Calculated properties

compound	space group	case	functional	remark	result	lab value
hexagonal NiLuZn	P-62m	-	DFT-PBEsol	-	bulk elastic modulus 107 GPa	-
tetragonal TaVSi2As2	P4mm	-	PET-OMAD-S (machine-learned potential)	without LO-TO splitting	highest Γ-point phonon frequency 448 cm-1	-
SrLaAgCu	F-43m	-	DFT (LDA)	-	cell volume per atom 24 Å³/atom	-
rhombohedral NaLi2PBr6	R-3	-	r2SCAN+D3(BJ)-ATM	-	static dielectric constant κ 17	-
tetragonal Sc3CoPt2	P4/mmm	-	hybrid DFT (HSE06)	-	heat of formation -1.1 eV per atom	-
monoclinic HgGa2Se2Te2	C2	-	DFT-PBEsol	-	cell volume per atom 28 Å³/atom	-
MgPt6Cu	Fm-3m	-	SG4	-	cell volume per atom 15 Å³/atom	-
CsDyS2	P63/mmc	-	hybrid DFT (HSE06)	-	computed energy band gap 0.0 eV	-
rhombohedral La2Ge2Te	R-3m	-	DFT (r2SCAN)	-	softest optical mode frequency at q = 0 (negative if unstable) 84.55 cm-1	-
tetragonal MoCuAl	P4/nmm	-	HISS	-	computed energy band gap 0.0 eV	-
Cs2OsO2F4	C2/m	+1.2% uniaxial strain along [001]	DD-r2SCANH	-	computed smallest direct gap 5.643 eV	-
monoclinic ordered ZnS0.4Se0.2Te0.4	Cm	-	AM05	-	me* 0.11 m_e	-
tetragonal Hf2Ge	I4/mcm	biaxially strained by -2% in the (001) plane	DFT (r2SCAN)	-	unit-cell parameter a 6.475 Å; length of lattice vector c 5.334 Å; mass density 12.76 g/cm³; ⟨dNN⟩ 2.747 Å; minimum first-shell coordination distance d_min of Hf 2.787 Å; d_max from Hf to its first coordination shell 3.462 Å	unstrained Hf2Ge (I4/mcm): a = 6.595 Å (polycrystal, powder X-ray diffraction)
hexagonal CsSrCO3F	P-6m2	(11-20) plane strained biaxially by +1.5%, remaining dimensions unchanged	DFT-PBEsol	-	static dielectric constant κ 8	-
rhombohedral InAlO3	R3m	-	HSE06+BSE	-	real part of the complex refractive index at 589 nm with excitonic effects 1.976	-
hexagonal SrPd5	P6/mmm	-	DFT-PBEsol	-	bulk elastic modulus 130 GPa	-
CsKLuInCl6	R3	-	DFT-PBEsol	-	static dielectric constant κ 11	-
tetragonal ordered Ga0.5Al0.5N	P4/mmm	biaxially strained by +2% in the (100) plane	PBEsol+D3(BJ)	-	cell volume per atom 9 Å³/atom	-
monoclinic ordered CdGeP0.5As1.5	C2	-	hybrid DFT (HSE06)	-	computed energy band gap 0.7 eV	-
YNi4Sn	Cmmm	-	AM05	-	cell volume per atom 15 Å³/atom	-
V4GePN2	P-6m2	-	WC	-	cell volume per atom 11 Å³/atom	-
Mg2CdBN3	P63/mmc	-	SevenNet-0 (machine-learned potential)	-	cell volume per atom 14 Å³/atom	-
hexagonal MgLu2N	P63/mmc	-	LAK	-	DOS near EF (about ±0.2 eV) 0.838 states/eV per atom	-
tetragonal ordered In0.2Al0.8N	I-4	-	DFT-PBEsol	-	heat of formation -1.1 eV per atom	-